Simulation summary

Sn2PbSi5 (Cmm2) by DFT-LDA => mean atomic volume 24.3 Å^3/atom
BaPbZr2O6 (Pmm2), +2% biaxial strain in the (001) plane by PW91 => mean atomic volume 15.5 Å^3/atom
InSc3N4 (R-3m, #166), +2.4% axial strain in the [0001] direction by PET-OMat-S (machine-learned potential) => mean atomic volume 12.1 Å^3/atom
nickel disilicide (Fm-3m, #225), -1.5% axial strain in the [001] direction by PET-MAD-S 1.6 (machine-learned potential) => mean atomic volume 12.8 Å^3/atom [measured: unstrained NiSi2 (Fm-3m): volume = 13.17 Å³/atom (diffraction)]
MnNaSb (P4/nmm, #129) by GGA-PBEsol => mean atomic volume 23.0 Å^3/atom
L12 Ni3Fe (Pm-3m) by GGA-PBEsol => mean atomic volume 10.6 Å^3/atom [measured: volume = 11.14 Å³/atom (diffraction)]
MoBe2 (Fd-3m, #227), under 9 GPa pressure by PET-OMat-S (machine-learned potential) => mean atomic volume 9.9 Å^3/atom
Al3GaO6 (R-3, #148) by MACE-MPA-0+D3(BJ) (machine-learned potential) => mean atomic volume 9.3 Å^3/atom
RbTlSnF6 (P3m1) by AM05 => mean atomic volume 17.9 Å^3/atom
PtSi (Pm-3m) by r²SCAN => mean atomic volume 14.3 Å^3/atom [measured: PtSi (Pnma): volume = 14.79 Å³/atom (diffraction)]
AlRuMnTa (F-43m, #216), -1.5% biaxial strain parallel to (001) by GGA-PBE => mean atomic volume 14.0 Å^3/atom
B2NP (P-6m2, #187) by optB88-vdW => mean atomic volume 12.5 Å^3/atom
ZnAu4 (R-3m, #166), -1.2% biaxial strain parallel to (0001) by GGA-PBE => mean atomic volume 17.2 Å^3/atom
hexagonal cadmium selenide by GGA-PBE => mean atomic volume 29.9 Å^3/atom [measured: volume = 28.05 Å³/atom (diffraction)]
GeSi7 (Pm, #6), -2.4% axial strain in the [001] direction by GFN1-xTB (tight binding) => mean atomic volume 22.0 Å^3/atom
Ti7HfSi8 (Pm, #6), -0.8% axial strain in the [100] direction by r²SCAN => mean atomic volume 15.0 Å^3/atom